Simulation summary

Crystal, Space group, System, Functional, Remark, Result, measured
AgCd2GaS4, Pmn21, "Pb substituting for Ga, 1 in 4", optB86b-vdW, -, calculated widest band gap in the vicinity of the Fermi level 0.527 eV; calculated occupied-unoccupied gap 0.000 eV, "undoped AgCd2GaS4 (Pmn21): band gap 2.28 eV (single crystal, 297 K, optical absorption edge)"
NaCaCoH6, F-43m, "neutral Ca vacancy, 36-atom cell", PBEsol, -, calculated widest band gap in the vicinity of the Fermi level 1.765 eV; calculated occupied-unoccupied gap 0.000 eV, -
Hg3Zn2Te5, F222, "Cu substituting for Zn, 1 in 6", HSE06, -, calculated widest band gap in the vicinity of the Fermi level 0.569 eV; calculated occupied-unoccupied gap 0.000 eV, -
Zr2Sn4S5ClSe6, P3m1, middle pair, r2SCAN+D3(BJ), -, calculated widest band gap in the vicinity of the Fermi level 0.555 eV; calculated occupied-unoccupied gap 0.000 eV, -
Ba6Ni5O15, R32, "Ca substituting for Ba (8-fold site), 1 in 6", M06-SX, -, calculated widest band gap in the vicinity of the Fermi level 3.030 eV; calculated occupied-unoccupied gap 3.030 eV; total spin magnetic moment of the cell 2 μ_B; highest spin magnetic moment among all atomic sites 1.733 μ_B, -
monoclinic CdZn5S4Se2, Pm, "neutral Zn monovacancy (site 3 of 5), 24-atom supercell", r2SCAN, -, calculated widest band gap in the vicinity of the Fermi level 2.202 eV; calculated occupied-unoccupied gap 0.000 eV, -
alpha-B, -, "Mn at a substitutional site (6-fold site), 1/48 substitution", HSE06, -, calculated widest band gap in the vicinity of the Fermi level 1.419 eV; calculated occupied-unoccupied gap 1.419 eV, "undoped B (phase not stated): band gap 1.6 eV (298 K, indirect)"
orthorhombic Na2MoO4, Fddd, -, TASK, -, calculated widest band gap in the vicinity of the Fermi level 5.141 eV; calculated occupied-unoccupied gap 5.141 eV, "Na2MoO4 (Fd-3m): optical gap 4.57 eV (absorption edge from [F(R)hv]^2 plot, UV-Vis diffuse reflectance)"
trigonal Ba3Fe3Si2TaO14, P321, "neutral Ta-on-Fe antisite defect, 46-atom supercell", r2SCAN, not the ground state, calculated widest band gap in the vicinity of the Fermi level 1.691 eV; calculated occupied-unoccupied gap 0.026 eV, -
orthorhombic MgSc2SnN4, Pmm2, "neutral N monovacancy (next to 2 Mg, 2 Sc and 1 Sn), 32-atom supercell", HSE06, -, calculated widest band gap in the vicinity of the Fermi level 2.049 eV; calculated occupied-unoccupied gap 0.000 eV, -
LiNbO3-type MgTiO3, R3c, "Ir substituting for Ti, 12.5% Ir", PBEsol0, doubtful, calculated widest band gap in the vicinity of the Fermi level 2.263 eV; calculated occupied-unoccupied gap 2.263 eV, "undoped MgTiO3 (geikielite, R-3): band gap 3.7 eV"
ZnAl4GeN6, Cm, "neutral Zn-on-Al antisite (site 2 of 2), 36-atom cell", HSE06, -, calculated widest band gap in the vicinity of the Fermi level 3.186 eV; calculated occupied-unoccupied gap 0.000 eV; total spin magnetic moment of the cell 1 μ_B; highest spin magnetic moment among all atomic sites 0.259 μ_B, -